DFT results

crystal	symmetry	system	method	remark	result	expt.
barium zirconium sulfide Ba4ZrS6	R-3c	-	HSE06 hybrid DFT	-	calculated minimum vertical gap between the valence and conduction bands 2.88 eV	-
bismuth scandium sulfide BiScS3	Pnma	-	HSE06+D3	-	E_form -1.30 eV per atom	-
intermetallic ScZr7Al6	P-6m2	(11-23) surface	r2SCAN meta-GGA	-	γ_surf 1.95 J/m^2	-
cobalt chromium oxide Co2Cr3O12	R-3	-	r2SCAN meta-GGA	-	elastic shear modulus 39 GPa; E 89 GPa	-
strontium cadmium arsenide SrCd2As2	P-3m1	-	r²SCAN+rVV10	-	cell volume per atom 25.4 Å³ per atom	-
BaSc35As25S10	Pmmm	-	r2SCAN meta-GGA	-	cell volume per atom 20.3 Å³ per atom	-
sodium indium sulfide NaInS2	R-3m	-	r²SCAN+rVV10	-	cell volume per atom 20.7 Å³ per atom	volume = 20.76 Å³/atom (diffraction)
manganese nickel copper germanide Mn4Ni6CuGe6	Im-3m	-	r2SCAN meta-GGA	-	highest magnetic moment on any atom 4.04 μB; net magnetization 0.00 T; abs((N_↑ − N_↓)/(N_↑ + N_↓)) at EF 0.00 %; ferromagnetic stabilization energy relative to the lowest competing magnetic order -11 meV per magnetic atom	-
Na3LaH2O2	I4/mmm	-	PBEsol, at the ground state's structure	-	estimated energy of the trivalent cerium 5d state below the bottom of the conduction band 0.29 eV	-
Li3Cd20SbSe24	R3	-	r²SCAN+rVV10	-	density ρ 5.32 g/cc; signed distance to the hull of all other phases (positive above) 38 meV per atom; cohesive energy 2.78 eV per atom	-
intermetallic PtHgCd2	Fm-3m	(3 1 1) surface	r²SCAN+rVV10	perhaps lowered by a distortion	γ_surf 0.72 J/m^2	-
iron platinum silicide Fe2Pt4Si	P4/mmm	-	r2SCAN meta-GGA	-	bulk elastic modulus 219 GPa	-